t-LaVO4 by r2SCAN meta-GGA -> pressure coefficient dω/dp of the highest optical phonon 6.1 cm-1/GPa, Gruneisen parameter of the highest phonon mode 0.76, lowest mode Grüneisen parameter γi, excluding modes below 50 cm-1 -10.1, K0 111 GPa [expt.: LaVO4 (I41/amd): bulk modulus = 93 GPa (nanostructure, high-pressure XRD)]
ThIr5 (space group P6/mmm) by r2SCAN meta-GGA -> pressure coefficient dω/dp of the highest optical phonon 2.5 cm-1/GPa, Gruneisen parameter of the highest phonon mode 3.17, lowest mode Grüneisen parameter γi, excluding modes below 50 cm-1 2.3, K0 263 GPa
NiAs-type CrSb by r2SCAN meta-GGA -> pressure coefficient dω/dp of the highest optical phonon 4.7 cm-1/GPa, Gruneisen parameter of the highest phonon mode 1.46, lowest mode Grüneisen parameter γi, excluding modes below 50 cm-1 1.46, K0 76 GPa
Ca2InN (space group Cmcm, no. 63) by r2SCAN meta-GGA -> pressure coefficient dω/dp of the highest optical phonon 7.3 cm-1/GPa, Gruneisen parameter of the highest phonon mode 0.72, lowest mode Grüneisen parameter γi, excluding modes below 50 cm-1 0.13, K0 47 GPa